Calculated properties

When cubic Laves phase Au₂Pb (+0.8% (001) biaxial strain) is calculated with r2SCAN meta-GGA (remark: doubtful: the k-mesh, or the interpolation on it, may be too coarse), the volume is 22 Å³ per atom. As measured, unstrained Au2Pb (Fd-3m) has a volume of 20.75 Å³/atom (diffraction). When tetragonal ScSiGeNbO₈ [#119] is calculated with DFT-LDA, the volume is 11 Å³ per atom. When a sheet of HfS3 is calculated with r2SCAN meta-GGA, the lattice constant a is 3.598 Å, the lattice constant b is 5.133 Å, the mean distance to the nearest neighbour is 2.324 Å, the height between the outermost atoms is 5.853 Å, the shortest distance from Hf to its first shell of neighbours is 2.578 Å and the longest distance from Hf to its first shell of neighbours is 2.721 Å. We ran MACE-MPA-0 (machine-learned potential) on SnGe2SiO8 [Imm2] and found that its lowest optical phonon at the zone centre (negative if imaginary) is 130.5 cm⁻¹. We ran GGA-PBE on tetragonal cupric oxide (CuO) [#131] (+0.8% (001) biaxial strain) and found that its volume is 11 Å³ per atom. In the lab, unstrained CuO (C2/c) shows a volume of 10.13 Å³/atom (diffraction). When VNbO4 [P-421m] is calculated with GGA-PBE, the density is 5.169 g/cm³, the mean distance to the nearest neighbour is 1.979 Å, the lattice constant a is 4.724 Å, the lattice constant c is 5.983 Å and the mean distance from the V site to its 6 nearest neighbours is 2.007 Å. We ran DFT-LDA on alpha-quartz silica [#154] (+1% (0001) biaxial strain, out-of-plane dimension fixed) and found that its computed band gap is 5.7 eV. In the lab, unstrained SiO2 (quartz, P3121) shows a band gap of 9.0 eV (approximate). When tetragonal PdAuPb₄ [#97] (-2.4% (001) biaxial strain) is calculated with PET-MAD-S 1.6 (machine-learned potential), the volume is 24 Å³ per atom. When trigonal ZrGeSi₂O₈ [#143] is calculated with MACE-MPA-0 (machine-learned potential), the lowest optical phonon at the zone centre (negative if imaginary) is -36.10 cm⁻¹. We ran PET-OMAD-S (machine-learned potential) on orthorhombic CdHgZnTe₃ [#44] (remark: without LO-TO splitting) and found that its highest zone-center phonon frequency is 174 cm⁻¹. We ran MACE-MPA-0 (machine-learned potential) on tetragonal Cs₂Sr₂Cl₃Br₃ [#115] and found that its elastic constant C44 is 5.09 GPa, its Poisson's ratio (Hill average) is 0.297, its longitudinal speed of sound in a polycrystal is 3.118 km/s, its transverse speed of sound in a polycrystal is 1.674 km/s and its elastic Debye temperature is 162.1 K. We ran GLLB-SC on orthorhombic Ga₂AlAs₃ [#44] (+0.75% (001) biaxial strain) and found that its computed band gap is 1.6 eV. When tetragonal lanthanum aluminate (LaAlO₃) [#140] is calculated with GGA-PBEsol, the density is 6.588 g/cm³, the mean distance to the nearest neighbour is 2.022 Å, the lattice constant a is 5.329 Å, the lattice constant c is 7.593 Å and the mean distance from the La site to its 4 nearest neighbours is 2.515 Å. In the lab, LaAlO3 (rhombohedral perovskite, R-3c) shows a density of 6.51 g/cm³. When monoclinic YScAl₂N₄ [#10] is calculated with SevenNet-l3i5 (machine-learned potential) (remark: without LO-TO splitting), the highest zone-center phonon frequency is 716 cm⁻¹. We ran rSCAN on Pt7PdGeSi7 [Pm] (+1.5% uniaxial strain along [001]) and found that its density of states within about 0.4 eV of the Fermi level is 0.266 states/eV per atom. We ran GGA-PBEsol on trigonal In₅AlSb₆ [#156] and found that its density is 5.468 g/cm³, its mean distance to the nearest neighbour is 2.780 Å, its lattice constant a is 4.569 Å, its lattice constant c is 22.37 Å and its mean distance from the In site to its 4 nearest neighbours is 2.812 Å. We ran PET-MAD-S 1.6+D3(BJ) (machine-learned potential) on CdI2-type magnesium bromide [#164] (+1% (0001) biaxial strain) and found that its volume is 27 Å³ per atom. When monoclinic zirconium tetrabromide (ZrBr₄) [#13] is calculated with optB86b-vdW, the computed smallest direct gap is 2.797 eV. When Cd2SeTe [P3m1] (+1.6% biaxial strain in the (0001) plane) is calculated with GGA-PBEsol, the lattice constant a is 4.504 Å, the lattice constant c is 7.159 Å, the density is 5.695 g/cm³, the mean distance to the nearest neighbour is 2.689 Å, the shortest distance from Te to its first shell of neighbours is 2.781 Å and the longest distance from Te to its first shell of neighbours is 2.812 Å. We ran r2SCAN meta-GGA on trigonal TiTa₂Nb₃N₆ [#156] (+1.6% (0001) biaxial strain) and found that its strain normal to the (0001) plane is -0.495 %. When GaN [P-6m2] is calculated with r²SCAN+D4, the formation energy is 0.3 eV per atom. Experiment gives GaN (P63mc) a formation enthalpy of -160 kJ/mol. When tetragonal tantalum pentoxide (Ta₂O₅) [#139] is calculated with HSE06@PBE, the computed band gap is 3.5 eV. In experiments on Ta2O5 (Amm2), the band gap is 4.0 eV (powder, diffuse reflectance). We ran GGA-PBEsol on cubic Rb₃Bi [#225] (under 2 GPa pressure) and found that its mean electron effective mass is 0.09 electron masses. When rhombohedral PbSnSeTe [#160] (-3.6% (0001) biaxial strain) is calculated with PET-OMat-S (machine-learned potential), the energy relative to the unstrained cell is 13.35 meV/atom and the mean in-plane stress, positive in tension is -1.811 GPa. We ran GGA-PBEsol on cubic BeNi [#221] (+1.6% (001) biaxial strain, out-of-plane dimension fixed) and found that its computed band gap is 0.0 eV. When spinel cobalt rhodite (-2.25% (001) biaxial strain, out-of-plane dimension fixed) is calculated with GGA-PBE, the mean distance to the nearest neighbour is 1.966 Å, the shortest distance from Co to its first shell of neighbours is 1.933 Å and the longest distance from Co to its first shell of neighbours is 1.933 Å. When ReO3-type tungsten trioxide is calculated with GGA-PBEsol (remark: doubtful: it includes the strain energy of another functional's geometry), the formation energy is -2.2 eV per atom. When it is measured, the formation enthalpy is -843 kJ/mol (ReO3 type). We ran PET-OMat-S (machine-learned potential) on trigonal Au₄CuAgSn₆ [#156] and found that its formation energy is -0.1 eV per atom. We ran MACE-MPA-0 (machine-learned potential) on monoclinic Ti₂GeO₆ [#5] and found that its formation energy is -2.7 eV per atom. When HfZrCN [P2/m] is calculated with MS2, the density of states within about 0.2 eV of the Fermi level is 0.243 states/eV per atom. We ran HSE06@PBE on a sheet of WSeS (+0.75% uniaxial strain along a shortest lattice vector) (remark: doubtful) and found that its electron affinity is 3.3 eV. When orthorhombic TaNbC₂ [#74] is calculated with GGA-PBE (remark: doubtful), the density of states within about 0.4 eV of the Fermi level is 0.341 states/eV per atom.